First-principles data

crystal  symmetry  case  theory  remark  result  observed
CsInO2  C2/c  -  r2SCAN  -  enthalpy of formation -1.6 eV atom⁻¹  -
Ba4Se3Cl2  R-3m  -  G0W0@r²SCAN, before the exciton  -  one-shot GW bandgap before subtracting the exciton binding energy 4.16 eV  -
NaCaGa2Sn2  P63/mmc  -  r2SCAN  -  crystallographic density Dx 4.59 g/cm^3; crystal binding energy relative to isolated atoms 2.95 eV atom⁻¹; N(EF) 0.19 per eV per atom  -
YCuGe  P63/mmc  ISPIN = 1  r2SCAN  -  cell volume per atom 19 Å³ per atom  -
GdZr2Ir3Sb3  Imm2  -  r2SCAN  -  maximum local magnetic moment 7.08 μB; magnetization 0.45 T; unsigned degree of spin polarisation at EF 23 %; lowest energy among non-FM spin configurations, referenced to FM 4 meV per magnetic atom  -
Ca2LuRuO6  P1  -  r2SCAN  -  magnetic moment per atom 0.0 μ_B/atom  -
caesium calcium chloride  P63/mmc  -  G0W0@r²SCAN  -  lowest direct r2SCAN+G0W0 bandgap 8.73 eV; ΔEg (direct minus fundamental, G0W0 from r²SCAN) 0.00 eV  -
MnFeBe4  P-3m1  -  r2SCAN  -  cell volume per atom 9 Å³ per atom  -
barium tellurite  P21/m  -  r2SCAN  -  calculated energy band gap 3.1 eV  optical gap 3.8 eV (from a Tauc plot for direct transitions, at an unstated temperature, by diffuse reflectance, on a powder)
LaIrB  P4/nmm  -  PBE  -  cell volume per atom 20 Å³ per atom  -
Tb7OsPt  Cc  -  r2SCAN  4f moments left out  maximum local magnetic moment 0.22 μB; magnetization 0.05 T; unsigned degree of spin polarisation at EF 10 %  -
filled skutterudite CeFe4P12  -  -  r2SCAN  -  elastic shear modulus 145.4 GPa; Young's modulus 339 GPa  -